NaCl-type SnS by DFT (LDA) -> mean atomic volume 23 Å³/atom [observed: volume = 24.39 Å³/atom (diffraction)]
WMoC₂ in P3m1, #156 by DFT-r2SCAN -> mean atomic volume 13 Å³/atom
GaInSc₂O₆ in P-3m1, #164, -1.5% axial strain in the [0001] direction by SevenNet-l3i5 (machine-learned potential) -> mean atomic volume 13 Å³/atom
cubic perovskite PbSnO3 in Pm-3m by DFT-r2SCAN -> mean atomic volume 14 Å³/atom [observed: PbSnO3 (Fd-3m): volume = 15.39 Å³/atom (diffraction)]
W₂BSi in P-6m2, #187 by DFT-PBEsol -> mean atomic volume 13 Å³/atom
Ga₂PAs in F-43m, #216 by PET-OMAD-S (machine-learned potential) -> mean atomic volume 21 Å³/atom
α-Sn in Fd-3m by CHGNet 0.3.0 (machine-learned potential) -> mean atomic volume 37 Å³/atom [observed: volume = 34.19 Å³/atom (diffraction)]
Pb₂SSe in R-3m, #166, under 1.5 GPa by PET-OMat-S (machine-learned potential) -> mean atomic volume 28 Å³/atom
SnPbSr₂O₆ in I4/m, #87 by DFT-PBE -> mean atomic volume 15 Å³/atom
MgCu₂Cd₃O₆ in P4mm, #99 by rVV10 -> mean atomic volume 14 Å³/atom
Ni₆FeMn in P4/mmm, #123, under 2.5 GPa by SevenNet-0 (machine-learned potential) -> mean atomic volume 11 Å³/atom
ReMoTe₄ in P-6m2, #187, under 2 GPa by rev-vdW-DF2 -> mean atomic volume 24 Å³/atom
TiHfZrSr₃O₉ in Amm2, #38, under 12 GPa by rev-vdW-DF2 -> mean atomic volume 13 Å³/atom
MoCrN₂ in P-3m1, #164 by PET-OMat-S (machine-learned potential) -> mean atomic volume 9 Å³/atom
hcp Re in P6₃/mmc, #194 by DFT-PBE -> mean atomic volume 15 Å³/atom [observed: volume = 14.71 Å³/atom (diffraction)]
Re₃Mo in P-6m2, #187 by DFT-PBE -> mean atomic volume 15 Å³/atom
α-MoSi2 in I4/mmm, +2.4% uniaxial strain along [001] by DFT-PBEsol -> mean atomic volume 13 Å³/atom [observed: unstrained MoSi2 (I4/mmm): volume = 13.42 Å³/atom (diffraction)]
Li2NbOsO6 in R3, -1.6% biaxial strain in the (0001) plane by DFT-PBE -> mean atomic volume 10 Å³/atom
NbTa₆C₇ in Immm, #71, biaxial ε∥ = +1%, (001) plane by DFT-PBEsol -> mean atomic volume 11 Å³/atom
Ga₂AlIn₃P₆ in P31m, #157, biaxial ε∥ = +2%, (0001) plane by r2SCAN+D3(BJ) -> mean atomic volume 23 Å³/atom
Ga₂InBiO₆ in R3, #146 by CHGNet 0.3.0 (machine-learned potential) -> mean atomic volume 12 Å³/atom
ZrS2 in P21/c, -2.4% biaxial strain in the (001) plane by MACE-MPA-0+D3(BJ) (machine-learned potential) -> mean atomic volume 19 Å³/atom
ScYN₂ in P4/mmm, #123, +1% axial strain in the [110] direction by SevenNet-0 (machine-learned potential) -> mean atomic volume 13 Å³/atom
WZrN₂ in P-3m1, #164 by DFT-PBEsol -> mean atomic volume 11 Å³/atom